{"compound": "rhombohedral bismuth ferrite", "space_group": "R3c, No. 161", "system": "-1% [0001] uniaxial strain", "method": "PBEsol", "unit-cell parameter a [angstrom]": 5.555, "c-axis length [angstrom]": 13.50, "density [g/cm3]": 8.642, "average distance from each atom to its closest neighbor [angstrom]": 2.012, "d_min(O–first shell) [angstrom]": 1.937, "longest O–X distance (X = first-shell neighbor) [angstrom]": 2.433, "experimental value": "unstrained BiFeO3 (rhombohedral R3c): density = 8.33 g/cm³ (powder, X-ray density, XRD Rietveld); unstrained BiFeO3 (rhombohedral distorted perovskite, R3c): a = 5.582, c = 13.869 Å (300 K, hexagonal setting, X-ray powder diffraction refinement)"}
{"compound": "Bi2Mg2Ca", "space_group": "P-3m1, No. 164", "system": "-1.5% [11-20] uniaxial strain", "method": "SevenNet-0 (machine-learned potential)", "average volume per atom [A^3/atom]": 30.8, "experimental value": "unstrained Bi2Mg2Ca (P-3m1): volume = 29.57 Å³/atom (173 K, diffraction)"}
{"compound": "B3Al3PSb5", "space_group": "P3m1, No. 156", "method": "LDA", "formation enthalpy [eV per atom]": 0.20}
{"compound": "yttrium monoxide (YO)", "space_group": "F-43m, No. 216", "system": "+2% biaxial strain in (110), no Poisson relaxation", "method": "CHGNet 0.3.0 (machine-learned potential)", "E_strain [meV atom⁻¹]": 6.061, "mean in-plane normal stress in the tension-positive convention [GPa]": 2.960}
{"compound": "Sr2SnTiO6", "space_group": "Fm-3m", "method": "SevenNet-0 (machine-learned potential)", "formation enthalpy [eV per atom]": -2.71}
{"compound": "NbHfN2", "space_group": "P-6m2, No. 187", "method": "PBEsol", "average volume per atom [A^3/atom]": 10.9}
{"compound": "BiAuS2", "space_group": "P3m1, No. 156", "method": "r²SCAN", "remark": "doubtful: it includes the strain energy of another functional's geometry", "formation enthalpy [eV per atom]": 0.01}
{"compound": "Ta2AsP", "space_group": "Imm2, No. 44", "system": "-3% biaxial strain in (001), no Poisson relaxation", "method": "PBEsol", "density of states within about 0.2 eV of the Fermi energy [states/eV per atom]": 0.129, "E_strain [meV atom⁻¹]": 51.10, "mean in-plane normal stress in the tension-positive convention [GPa]": -17.84}
{"compound": "GeSiCSn", "space_group": "P3m1, No. 156", "system": "-2.4% [11-20] uniaxial strain", "method": "PBE", "average transverse strain [%]": 0.483}
{"compound": "MoHfNa2O6", "space_group": "R3, No. 146", "method": "PET-OMAD-S (machine-learned potential)", "K_0 [GPa]": 124}
{"compound": "PbCdSe2", "space_group": "P-6m2, No. 187", "method": "r²SCAN+rVV10", "density of states within about 0.2 eV of the Fermi energy [states/eV per atom]": 0.278}
{"compound": "In2GaAlO6", "space_group": "R3", "method": "PW91", "m_e* [m₀]": 0.23}
{"compound": "BAs", "system": "sheet", "method": "LDA (VWN)", "calculated E_gap [eV]": 0.74}
{"compound": "AlB3N3As", "space_group": "P3m1", "system": "at 1 GPa", "method": "r²SCAN+D3(BJ)", "relative change in volume ΔV/V_0 [%]": -2.043}
{"compound": "TiVCN", "space_group": "R3m, No. 160", "system": "-1.2% [0001] uniaxial strain", "method": "r²SCAN", "average transverse strain [%]": 0.275}
{"compound": "HgSiO3", "space_group": "R32", "method": "r²SCAN+D3(BJ)", "calculated E_gap [eV]": 0.60}